| Crystal | Symmetry | Functional | Electronic band gap at 300 K from the r2SCAN+rVV10 functional [eV] | experiment |
|---|---|---|---|---|
| cubic Se<sub>3</sub>TeZn<sub>4</sub> | P-43m | DFT (r2SCAN) | 1.43 | - |
| orthorhombic Cd<sub>4</sub>S<sub>3</sub>Se | Pmn2<sub>1</sub> | DFT (r2SCAN) | 1.28 | - |
| monoclinic Mg<sub>2</sub>CdTe<sub>3</sub> (magnesium cadmium telluride) | Cc | DFT (r2SCAN) | 2.11 | - |
| wurtzite TeZn | - | DFT (r2SCAN) | 1.70 | TeZn (P63mc): band gap = 2.3 eV (nanostructure, micro-photoluminescence of single nanowires at room temperature) |